rock-salt cadmium(II) telluride, ε<sub>biax</sub> = +0.75% in the (110) plane by AM05 => volume 27.5 Å³/atom [lab value: unstrained CdTe (F-43m): volume 34.01 Å³/atom (diffraction)]
Ge<sub>3</sub>SeTe<sub>2</sub> (space group Pmmn), +1.2% [100] uniaxial strain by PET-OMat-S (machine-learned potential) => volume 26.6 Å³/atom
WTiS<sub>3</sub>Se (space group R3m) by rVV10 => volume 19.7 Å³/atom
cadmium metastannate (space group R-3c), ε<sub>biax</sub> = -2% in the (0001) plane by SevenNet-0+D3(BJ) (machine-learned potential) => volume 12.4 Å³/atom
ScV2Si4 (space group I4/mmm), at 8 GPa by PET-OMAD-S (machine-learned potential) => volume 12.9 Å³/atom
SnGeSi<sub>4</sub> (space group P3m1) by PET-OMAD-S (machine-learned potential) => volume 22.6 Å³/atom
Y4AuAsSe2 (space group P2/m) by GGA-PBEsol => volume 23.8 Å³/atom
Ga<sub>6</sub>InSb<sub>5</sub>As<sub>2</sub> (space group R3m), ε<sub>biax</sub> = -1.5% in the (0001) plane by r²SCAN => volume 27.3 Å³/atom
Pt10NiPd (space group P2/m) by r²SCAN => volume 15.2 Å³/atom
ZnS (space group P63mc), at 10 GPa by r²SCAN => volume 17.7 Å³/atom [lab value: ZnS (16-layer polytype, P63mc) at ambient pressure: volume 19.78 Å³/atom (diffraction)]
WNb<sub>3</sub>Se<sub>6</sub> (space group R3) by GGA-PBEsol (remark: doubtful: it relaxed to a cell whose proportions differ from the given one's by over 8%) => volume 19.7 Å³/atom
V<sub>2</sub>NbHfN<sub>4</sub> (space group P4/mmm) by GGA-PBEsol => volume 9.9 Å³/atom
manganese diselenide (space group P-3m1), FM configuration by rev-vdW-DF2 => volume 19.9 Å³/atom [lab value: MnSe2 (Pa-3): volume 22.02 Å³/atom (diffraction)]
SnTa<sub>2</sub> (space group P6<sub>3</sub>/mmc) by HSE => volume 18.8 Å³/atom
Pd7Al (space group Fm-3m) by r2SCAN+D3(BJ) => volume 14.4 Å³/atom
CdPbTe<sub>2</sub> (space group P3m1) by rSCAN => volume 40.8 Å³/atom